First-principles data

crystal; space group; case; experiment; theory; computed band gap [eV]
BaSrZrPbO6; Pmm2; -; -; HSE03; 2.53
CaMg₂Sb₂; P-3m1, no. 164; -; -; GW (G0W0@PBE); 1.43
AgInBr₂; P-3m1, no. 164; +1.5% biaxial strain in the (0001) plane; -; B3LYP; 2.69
alumina; R-3, no. 148; -; Al2O3 (phase not stated): band gap 9.1 eV (single crystal, from linear temperature dependence to 0 K, VUV reflectance); DFT (PBE); 5.88
HfGeSi2O8; I-4m2; on the lattice of HfSnSi2O8; -; DFT (PBE); 0.81
Ga₂AlAs₃; P3m1, no. 156; +2.4% biaxial strain in the (0001) plane; -; HSE06 hybrid DFT; 1.09
alpha-quartz silica; -; -; band gap 8.6 eV (XPS valence edge plus core-level electron energy loss onset); HSE06@PBE; 7.80
B2 MnAu; -; -3% biaxial strain in the (111) plane; unstrained MnAu (phase not stated): band gap 0 eV (metallic, no gap); DFT (PBEsol); 0.00